| crystal | space group | case | functional | result | observed |
|---|---|---|---|---|---|
| ZrRuSi | Pnma, #62 | - | DFT (PBEsol) | average volume per atom 16 Å³/atom | ZrRuSi (P-62m): volume = 15.78 Å³/atom (diffraction) |
| Ag5SbS4 | C2/m, #12 | under uniaxial strain of +2% in the [100] direction, other dimensions fixed | DFT (PBEsol) | energy difference ΔE with respect to the unstrained lattice 2.794 meV/atom; uniaxial tensile stress (negative in compression) 2.336 GPa | - |
| Y3O | P6322, #182 | - | r2SCAN meta-GGA | average volume per atom 23 Å³/atom | - |
| Co5Si | P-62m, #189 | - | DFT (PBEsol) | density 8.685 g/cm^3; avg. NN distance rNN 2.433 angstrom; cell length a 4.241 angstrom; lattice constant c 3.962 angstrom; mean distance between the cobalt site and the 12 closest atoms 2.441 angstrom | - |
| Mn2AlGaN | P4/mmm | - | MACE-MPA-0 (machine-learned potential) | elastic stiffness constant C44 77.86 GPa; VRH Poisson's ratio 0.243; vL (polycrystal) 6.260 km/s; polycrystalline shear wave velocity 3.648 km/s; Debye temperature from elastic constants 539.2 K | - |
| Fe5Pb | P4/mmm, #123 | ferromagnetic configuration | HSE06 hybrid DFT | DOS within ~0.4 eV of EF 0.487 states/eV per atom; spin polarization around the Fermi energy -49.88 %; maximum spin magnetic moment on a single atom 3.090 μB | - |
| Ru4Cu3Al3 | Cm | - | DFT (PBEsol) | enthalpy of formation -0.1 eV/atom | - |
| Co3CuIn4 | P3m1, #156 | - | HSE06 hybrid DFT | DOS within ~0.2 eV of EF 0.411 states/eV per atom; spin polarization around the Fermi energy -24.43 %; maximum spin magnetic moment on a single atom 2.233 μB | - |